- GeSiO₄ in P6₃, #173: HSE06@PBE calculated band gap 6.12 eV
- Lu₂ScCd₉ in P3̄m1, #164, lattice parameters set to Lu₂ScIn₉ values: GGA-PBE calculated band gap 0.00 eV
- CuInS2, sheet: GGA-PBE calculated band gap 1.12 eV
- cubic perovskite lanthanum aluminium oxide, biaxial ε_∥ = -3%, (110) plane: HSE06@PBE calculated band gap 4.88 eV [experimental value: unstrained LaAlO3 (R-3c): band gap = 5.6 eV (single crystal, optical measurement)]